LaPdSi [P6̄m2], ε_[11̄00] = -2.4%, uniaxial by r²SCAN-L -> computed VBM–CBM gap 0.00 eV
Cs₂S [Fm3̄m] by GGA-PBEsol -> average volume per atom 43.0 A^3/atom; vs observed: Cs2S (Pnma): volume = 39.93 Å³/atom (diffraction)
Sr2As2O2Te3 [C2/m] by GGA-PBEsol -> computed VBM–CBM gap 0.45 eV
La2GaSi2Ge [P-6m2] by r²SCAN -> c-axis resistivity–mean free path product 18.92 10⁻¹⁶ Ω m²